- Cu2HgSnTe3Se in Cm, (100) surface: r2SCAN surface formation energy 0.33 J/m²
- Al1 Fe4 Si3 in P4/mmm, No. 123, N interstitial: r2SCAN N binding energy (one added atom) -0.94 eV, relaxation volume of one N interstitial 8.1 Å3, net spin moment change of the simulation cell after inserting one nitrogen atom 0.00 Bohr magnetons
- DyIr6B4 in Pmmm: r2SCAN bulk modulus B 234 GPa
- Cd1 N3 Ti4 in P63/mmc, No. 194: r2SCAN heat of formation -1.53 eV/atom
- Hg1 Mg2 Te3(1 0 1) in Cc, No. 9: r2SCAN+rVV10 surface formation energy 0.40 J/m²
- In4SnSe4 in Pa-3, interstitial Cu: a hydrogen-like model (on r2SCAN's band mass) (remark: a hydrogen-like estimate) donor ionization energy 0.01 eV, trap depth of the deepest defect level, relative to the nearest band edge 0.01 eV
- B3 magnesium telluride: r2SCAN ρ 3.73 g/cm^3, cohesive energy 3.05 eV/atom; vs lab value: MgTe (phase not stated): density 3.86 g/cm³ (hexagonal), cohesive energy 132 kcal/mol, or 2.86 eV per atom (four-coordinate structure)
- Ga1 Mn1 Sn1 in I4/mmm, No. 139: r2SCAN rigidity modulus 38 GPa, Young modulus 96 GPa
- Al2 N1 Ta3(5 2 0) in P4132, No. 213: r2SCAN+rVV10 WF 4.04 eV
- Co3 Ni8 O32 P8 Zn1 in P1, No. 1: r2SCAN+U (remark: the magnetic order is undecided) magnetization M 0.06 μB/atom
- 4Hc-tantalum diselenide in P63mc, No. 186: r2SCAN+rVV10 volume 22.3 Å³/atom; vs lab value: volume 21.75 Å³/atom (diffraction)
- Ba2 F10 Mg2 Mn1 in C2/m, No. 12: r2SCAN+U volume 13.8 Å³/atom